With DFT-PBEsol, we obtain for Be2O7Sb2(001) (No. 2) an E_vac − E_VBM of 7.63 eV.
Calculations on ordered MgSe0.6S0.4 (No. 36) with DFT (r2SCAN) yield an E_form of -1.54 eV/atom.
Calculations on Co2Ga8Mn (No. 65) with DFT (r2SCAN) yield a crystal density of 6.81 g/cm³, a formation energy with respect to competing phases of 38 meV atom⁻¹, an energy of cohesion of 3.37 eV/atom and a DOS at EF of 0.34 per eV per atom.
Calculations on Pd5Te (C2/m) with linear response in r²SCAN yield an EPC constant λ calculated with r2SCAN of 0.28.
With r²SCAN+rVV10, we obtain for ordered Hg0.4Zn0.6O (No. 36) an atomic volume of 13.7 Å³ per atom.
With DFT (r2SCAN), we obtain for O4V3 (No. 139) (remark: the magnetic order is undecided) a largest atomic magnetic moment of 1.61 μB, a magnetic polarization J of 0.00 T, an absolute DOS spin polarization at EF of 0.00 % and an E(lowest non-FM order) − E(FM) of -281 meV per magnetic atom.
Calculations on CuMoO4-III(010) (No. 2) with DFT (r2SCAN) yield a surface formation energy of 0.37 J m⁻².
With r²SCAN+U, we obtain for Cs2Fe12O20Sr (No. 202) a stabilization energy of the most stable spin configuration found, collinear or not, relative to the trial's own configuration of 11.6 meV per magnetic atom, a noncollinear stabilization energy with the crystal structure held fixed of 15.4 meV per magnetic atom, a spin-spin angle θij of the nearest noncollinear pair of 130 °, an energy lowering from the most stable collinear to a non-collinear spin structure of 11.6 meV per magnetic atom, an E(lowest coplanar or collinear) − E(noncoplanar) of 4.1 meV per magnetic atom and a stabilization energy of the lowest collinear or noncollinear state relative to the ferromagnet of 306 meV per magnetic atom.
Calculations on Na2NbSe3 (No. 162) (bands: r2scan, kelvin: 300) with r²SCAN+DMFT on the frontier bands at 300 K yield an instantaneous local magnetic moment along one axis from DMFT on the frontier bands of 1.02 μB.
Calculations on COs6Ta2 (No. 225) with DFT (r2SCAN) yield an atomic volume of 13.9 Å³ per atom.
Calculations on Cu2Ni2O5 (No. 164) with r²SCAN+U yield an E_form of -0.82 eV/atom.
Calculations on ordered Sr0.2Ca0.8O (No. 87) with hybrid DFT (HSE06) yield a theoretical direct band gap of 5.23 eV.
Calculations on Na2HgSn (Cmcm) with DFT (r2SCAN) yield an atomic volume of 28.4 Å³ per atom.
Calculations on Sb9Te20Tl10 (No. 87) with r²SCAN+rVV10 yield a magnetization M of 0.00 Bohr magnetons per atom.
Calculations on In2O5W2 (No. 14) with r²SCAN+rVV10 yield a magnetization M of 0.00 Bohr magnetons per atom.
With DFT (r2SCAN), we obtain for rock-salt MnN (No. 225) a largest atomic magnetic moment of 3.30 μB, a magnetic polarization J of 0.00 T, an absolute DOS spin polarization at EF of 0.00 % and an E(lowest non-FM order) − E(FM) of -121.2 meV per magnetic atom. Experiment gives MnN (theta-MnN, tetragonally distorted NaCl type, I4/mmm) an ordered moment of 3.3 μB (for Mn, 300 K, neutron powder diffraction).